Crystal	Space group	System	Method	Result	measured
tetragonal Cu2GaAlTe4	I-42m, no. 121	V_{Al}^{0} defect, calculated in a cell of 32 atoms	r²SCAN	calculated widest DOS gap near the Fermi level EF 0.510 eV; calculated energy of the lowest unoccupied state relative to the highest occupied state 0.000 eV	Cu2GaAlTe4 (alloy, I-42d): band gap 1.65 eV (film, optical absorption)
LiScNiSi	F-43m	Pb substituting for Si, 1 in 8	HLE17	calculated widest DOS gap near the Fermi level EF 0.590 eV; calculated energy of the lowest unoccupied state relative to the highest occupied state 0.590 eV	-
Sr2AlNbO6	Fm-3m	Y substituting for Nb, 1 in 4	r²SCAN	calculated widest DOS gap near the Fermi level EF 3.223 eV; calculated energy of the lowest unoccupied state relative to the highest occupied state 0.000 eV	-
chalcopyrite AgGaSe2	I-42d	Hg substituting for Ag, 10% Hg	HSE	calculated widest DOS gap near the Fermi level EF 1.092 eV; calculated energy of the lowest unoccupied state relative to the highest occupied state 0.000 eV	undoped AgGaSe2 (I-42d): band gap 1.79 eV (single crystal, 80 K, optical absorption edge)
monoclinic MgCdZnS3	Cm, no. 8	Ga_{Cd} defect, 16.7% Ga doping	HSE	calculated widest DOS gap near the Fermi level EF 2.406 eV; calculated energy of the lowest unoccupied state relative to the highest occupied state 0.000 eV	-
AgAl3As2Te2	P-4m2	-	evGW@r2SCAN	calculated widest DOS gap near the Fermi level EF 1.571 eV; calculated energy of the lowest unoccupied state relative to the highest occupied state 1.571 eV	-
orthorhombic calcium orthostannate (Ca2SnO4)	Pbam, no. 55	Ga_{Sn} defect, 1 out of 8	r2SCANh	calculated widest DOS gap near the Fermi level EF 3.844 eV; total magnetic moment per cell 1 μ_B; highest spin magnetic moment among all atomic sites 0.132 μ_B	undoped Ca2SnO4 (Pbam): band gap 5.05 eV
orthorhombic yttrium fluoroselenide (YSeF)	Pnma, no. 62	-	r²SCAN	calculated widest DOS gap near the Fermi level EF 2.853 eV; calculated energy of the lowest unoccupied state relative to the highest occupied state 2.853 eV	-